{"formula": "monoclinic intermetallic IrRhPt10", "sg": "C2/m, monoclinic", "case": "+1.5% biaxial strain parallel to (001)", "xc": "DFT-PBEsol", "density of states within about 0.4 eV of the Fermi level [states/eV per atom]": 1.514, "energy relative to the unstrained cell [meV/atom]": 6.111, "mean in-plane stress, positive in tension [GPa]": 4.218}
{"formula": "TiNi4Ga", "sg": "F-43m", "xc": "PET-OMat-S (machine-learned potential)", "lowest optical phonon at the zone centre (negative if imaginary) [cm⁻¹]": -67.63}
{"formula": "trigonal Zr3SeTe5", "sg": "P3m1, trigonal", "xc": "HSE06+D3(BJ)", "remark": "without LO-TO splitting", "highest zone-center phonon frequency [cm-1]": 254}
{"formula": "trigonal K2SnCl6 (potassium tin chloride)", "sg": "P-3m1, trigonal", "expt.": "K2SnCl6 (P4/mnc): volume 27.61 Å³/atom (diffraction)", "xc": "DFT-PBEsol", "volume [Å³/atom]": 28.4}
{"formula": "trigonal intermetallic GaAu2Cu9", "sg": "P-3m1, trigonal", "xc": "DFT-PBEsol", "lowest optical phonon at the zone centre (negative if imaginary) [cm⁻¹]": 67.33}
{"formula": "cubic CsRbHfCl6 (cesium rubidium hafnium chloride)", "sg": "F-43m, cubic", "xc": "SG4", "shear modulus (Hill average) [GPa]": 5.19, "Young's modulus (Hill average) [GPa]": 12.95, "highest zone-centre vibration of the computed cell [cm⁻¹]": 326.4, "energy of mixing from Rb2HfCl6 and Cs2HfCl6 in the R-3 structure [meV/atom]": 1.286, "Poisson's ratio (Hill average)": 0.248, "longitudinal speed of sound in a polycrystal [km/s]": 2.067}
{"formula": "monoclinic Mg6Ga3SiGe2", "sg": "C2, monoclinic", "xc": "DFT-PBEsol", "mean distance from Si to its 9 nearest neighbours [Å]": 2.780, "mean distance from Ge to its 9 nearest neighbours [Å]": 2.809}
{"formula": "orthorhombic intermetallic CoCuZnAl", "sg": "Cmm2, orthorhombic", "xc": "SevenNet-0 (machine-learned potential)", "remark": "doubtful: it relaxed to a cell whose proportions differ from the given one's by over 8%", "highest zone-centre vibration of the computed cell [cm⁻¹]": 326.0}
{"formula": "tetragonal intermetallic TaZn2Al", "sg": "P4/mmm, tetragonal", "xc": "OFR2", "formation energy [eV/atom]": -0.19}
{"formula": "tetragonal AgMg2AlSe4 (silver magnesium aluminum selenide)", "sg": "I-42m, tetragonal", "xc": "DFT-PBEsol", "static dielectric constant": 8.2}
{"formula": "trigonal SrOsIrSe6 (strontium osmium iridium selenide)", "sg": "P312, trigonal", "xc": "DFT-HSE06", "density of states within about 0.2 eV of the Fermi level [states/eV per atom]": 0.329, "shear modulus (Hill average) [GPa]": 37.65, "Young's modulus (Hill average) [GPa]": 98.45, "elastic constant C11 [GPa]": 155.9, "elastic constant C12 [GPa]": 84.31, "elastic constant C13 [GPa]": 57.08}
{"formula": "monoclinic Sr2GaBiO6 (strontium gallium bismuth oxide)", "sg": "C2/m, monoclinic", "xc": "DFT-r2SCAN", "remark": "without LO-TO splitting", "highest zone-center phonon frequency [cm-1]": 692}